Calculated properties

Ti2GaAl (P4/mmm) (+1.5% biaxial strain in the (001) plane) was studied in DFT-PBE, where its lowest optical phonon frequency at Γ (imaginary shown as negative) equals 151.8 1/cm.
CaMnBi2 (I-4m2) (+1.5% uniaxial strain along [100]) was studied in PET-OMat-S (machine-learned potential), where its cell volume per atom equals 28.0 Å³ per atom. When unstrained CaMnBi2 (P4/nmm) is measured, the volume is 28.05 Å³/atom (diffraction).
PtNiGeSi (Pm) was studied in DFT-PBEsol, where its smallest first-neighbour distance of platinum equals 2.373 Å and its longest center-to-vertex distance in the Pt coordination polyhedron equals 2.935 Å.
KCr₈O₁₃ (R3̄) was studied in DFT (r2SCAN), where its magnetization M equals 1.04 μ_B/atom.